{"formula": "Cs2 O4 Si1 Zn1", "sg": "Cmc2₁, No. 36", "xc": "r²SCAN", "volume [Å³ per atom]": 18.5}
{"formula": "Ti4Pt5Al", "sg": "P4/mmm", "xc": "r²SCAN", "volume [Å³ per atom]": 15.5}
{"formula": "Hg1 S4 Si1 Tl2", "sg": "I4̄2m, No. 121", "xc": "r2SCAN+rVV10", "volume [Å³ per atom]": 24.2}
{"formula": "Ga1 Sn2 V5", "sg": "I4/mcm, No. 140", "xc": "r²SCAN", "volume [Å³ per atom]": 16.5}
{"formula": "Ca2 Mg4 Sr3", "sg": "P3̄m1, No. 164", "xc": "r²SCAN", "volume [Å³ per atom]": 36.4}
{"formula": "Y4SiSbSe2", "sg": "P2/m", "xc": "r2SCAN+rVV10", "volume [Å³ per atom]": 25.7}
{"formula": "La2Ni4SbP3", "sg": "P-4m2", "xc": "r²SCAN", "volume [Å³ per atom]": 16.6}
{"formula": "F7 Li4 Sc1", "sg": "F4̄3m, No. 216", "xc": "r²SCAN", "volume [Å³ per atom]": 12.3}
{"formula": "Ag1 Rh5 S8", "sg": "F4̄3m, No. 216", "xc": "r²SCAN", "volume [Å³ per atom]": 17.7}
{"formula": "Ir1 Ru1 Sc1 Ti1", "sg": "F4̄3m, No. 216", "xc": "r²SCAN", "volume [Å³ per atom]": 15.4}
{"formula": "Co1 Fr2 O3", "sg": "Cmcm, No. 63", "xc": "r2SCAN+U", "volume [Å³ per atom]": 23.6}
{"formula": "Ag16 Ca6 P1", "sg": "Im3̄m, No. 229", "xc": "r²SCAN", "volume [Å³ per atom]": 21.4}
{"formula": "Al1 Cr1 Ir1 Mn1", "sg": "F4̄3m, No. 216", "xc": "r²SCAN", "volume [Å³ per atom]": 13.7}
{"formula": "Ba6Zn5Ga", "sg": "Cmmm", "xc": "r²SCAN", "volume [Å³ per atom]": 33.9}
{"formula": "ordered Hf₂BiSb₀.₅As₀.₅", "sg": "P3̄m1, No. 164", "xc": "r²SCAN", "volume [Å³ per atom]": 23.7}
{"formula": "LuAM (Lu₄Al₂O₉)", "xc": "r²SCAN", "volume [Å³ per atom]": 12.9}
{"formula": "Sr3NiC4", "sg": "C2/m", "xc": "r²SCAN", "volume [Å³ per atom]": 18.1}
{"formula": "Au1 Ba2 Ge4 Pt3", "sg": "P4̄m2, No. 115", "xc": "r²SCAN", "volume [Å³ per atom]": 21.3}
{"formula": "Cs3Na2AgF9", "sg": "P-3m1", "xc": "r²SCAN", "volume [Å³ per atom]": 17.8}
{"formula": "F9 K3 Mg2 Zn1", "sg": "P3̄m1, No. 164", "xc": "r²SCAN", "volume [Å³ per atom]": 12.8}
{"formula": "Ir3Zn7", "sg": "C2/m", "xc": "r²SCAN", "volume [Å³ per atom]": 13.6}
{"formula": "Ca4 In1 Si1", "sg": "C2/c, No. 15", "xc": "r²SCAN", "volume [Å³ per atom]": 31.0}
{"formula": "B1 Cr1 Pt1", "sg": "Cmcm, No. 63", "xc": "r²SCAN", "volume [Å³ per atom]": 11.3}
{"formula": "spinel ZnRh₂O₄", "xc": "r²SCAN", "volume [Å³ per atom]": 11.1, "experiment": "volume 11.12 Å³/atom (diffraction)"}